DFT results

r²SCAN+rVV10 run on cesium potassium sulfide (CsKS3) (space group #36) finished: crystallographic density Dx = 2.90 g cm⁻³, energy above the convex hull of competing phases = 46 meV per atom, cohesion energy = 3.14 eV/atom
r²SCAN run on barium actinium bismuth oxide (Ba2AcBiO6) (space group #87) finished: me* = 0.50 m0
PBE run on manganese hafnium tantalum oxide (Mn2Hf2Ta3O13) (space group #12) finished: Js = 0.00 T
r²SCAN run on NbBi intermetallic (space group #129) finished: magnetization M = 0.00 Bohr magnetons per atom
r²SCAN run on strontium manganese osmium oxide (Sr2MnOsO6) (space group #87) finished: V/N = 12.1 Å³/atom
r²SCAN+rVV10 run on rubidium potassium tin iodide (RbKSnI6) (space group #82) finished: formation energy from the elements = -0.99 eV/atom
r²SCAN+rVV10 run on Dy3TiBi5 intermetallic (space group #57) finished: V/N = 28.6 Å³/atom
PBE run on cesium barium copper fluoride (Cs2Ba2Cu3F12) (space group #12) finished: V/N = 17.1 Å³/atom
r²SCAN+rVV10 run on Cl4HgN2Ti2 (space group #14) finished: compression modulus = 34 GPa
a fit to the RPA's screening (on r²SCAN's bands) run on SrBe4O5 (space group C2) finished: inverse screening length = 1.45 Å⁻¹
r²SCAN+U run on lithium uranium osmium oxide (LiUOsO6) (space group #163) finished: magnetization M = 0.00 Bohr magnetons per atom
the Wannier-Mott model (on r²SCAN's masses and permittivity) run on potassium tin trichloride (space group #62) (remark: by the Wannier-Mott model) finished: calculated binding energy of the exciton associated with the optical gap = 0.15 eV
HSE06 run on silver copper selenide (space group #63) finished: calculated band gap = 0.69 eV
r²SCAN run on EuPdSn (space group Pnma) finished: V/N = 23.7 Å³/atom
PBE run on calcium iodate (space group #4) finished: magnetization M = 0.00 Bohr magnetons per atom
r²SCAN+U+rVV10 run on fluorite-type manganous fluoride finished: V/N = 11.4 Å³/atom [experimental value: MnF2 (P42/mnm): volume = 13.11 Å³/atom (diffraction)]
r²SCAN run on AgF2OTl (space group #63) finished: magnetization M = 0.00 Bohr magnetons per atom
PBEsol run on lead magnesium scandium oxide (PbMgSc2O5) (space group #63) finished: crystallographic density Dx = 6.13 g cm⁻³
r²SCAN+rVV10 run on barium thorium selenide (Ba2ThSe6) (space group #141) finished: formation energy from the elements = -1.79 eV/atom
r²SCAN+rVV10 run on Zr2Ti3MoCu2 intermetallic (space group #99) finished: crystallographic density Dx = 6.81 g cm⁻³, cohesion energy = 5.21 eV/atom, total DOS at the Fermi energy = 0.93 per eV per atom
r²SCAN run on strontium rhodium hydride (SrRh2H6) (space group #227) finished: V/N = 9.4 Å³/atom
rev-vdW-DF2 run on Ba2Br2O4Pd3 (space group #139) finished: V/N = 21.8 Å³/atom
PBE run on Sr2PtZnAs2 (space group Pmmn) finished: crystallographic density Dx = 6.67 g cm⁻³, energy above the convex hull of competing phases = 15 meV per atom, cohesion energy = 3.56 eV/atom, total DOS at the Fermi energy = 0.13 per eV per atom
r²SCAN run on sodium gallium hydride (NaGa2H7) (space group #148) finished: G-modulus = 4 GPa, Young modulus = 11 GPa
r²SCAN run on CsCoCrSe2 (space group I-4m2) finished: V/N = 24.9 Å³/atom
r²SCAN run on MnVO3 (space group P1) finished: V/N = 10.1 Å³/atom
r²SCAN run on CoCuAl6 (space group Pmc21) finished: V/N = 14.6 Å³/atom
r²SCAN run on cobalt nickel phosphide (CoNiP4) (space group #14) finished: crystallographic density Dx = 5.02 g cm⁻³, cohesion energy = 4.20 eV/atom, total DOS at the Fermi energy = 0.33 per eV per atom
r²SCAN+rVV10 run on BrIrTe (space group #148), non-spin-polarized finished: calculated band gap = 1.04 eV
r²SCAN+D3 run on zirconium titanium selenide (ZrTiSe4) (space group #10) finished: V/N = 23.7 Å³/atom [experimental value: volume = 23.13 Å³/atom (diffraction)]
r²SCAN+rVV10 run on TiFeAs (space group P4/nmm), no spin finished: V/N = 13.6 Å³/atom
PBE run on cesium copper zinc telluride (CsCuZnTe2) (space group #119) finished: formation energy from the elements = -0.55 eV/atom